formula & symmetry & functional & atomic volume [Å^3/atom] & experiment \\
\hline
Ge3N4 & Imma & DFT-r2SCAN & 10 & - \\
GeH$_6$K$_2$ & Fm$\bar{3}$m, No. 225 & DFT-r2SCAN & 13 & - \\
Mn$_2$Os$_2$O$_7$ (manganese osmium oxide) & I4$_1$22, No. 98 & r2SCAN+U & 11 & - \\
Fe$_2$GeO$_5$ & Pnnm, No. 58 & DFT-HSE06 & 13 & - \\
InTiN2 & P3 & DFT-r2SCAN & 13 & - \\
Bi$_2$SnO$_4$ (bismuth tin oxide) & P1, No. 1 & r2SCAN+rVV10 & 17 & - \\
Ir$_2$CoSb (iridium cobalt antimonide) & I4/mmm, No. 139 & DFT-r2SCAN & 15 & - \\
CrFe$_3$As$_3$ (chromium iron arsenide) & C2/m, No. 12 & r2SCAN+rVV10 & 15 & - \\
MgCr$_2$C (magnesium chromium carbide) & P6$_3$/mmc, No. 194 & DFT-r2SCAN & 13 & - \\
Ru$_2$IrO$_7$ (ruthenium iridium oxide) & Pnna, No. 52 & r2SCAN+rVV10 & 10 & - \\
R-niobia & - & r2SCAN+rVV10 & 14 & volume 14.64 Å³/atom (diffraction) \\
MnGaSi (manganese gallium silicide) & Imma, No. 74 & DFT-r2SCAN & 15 & - \\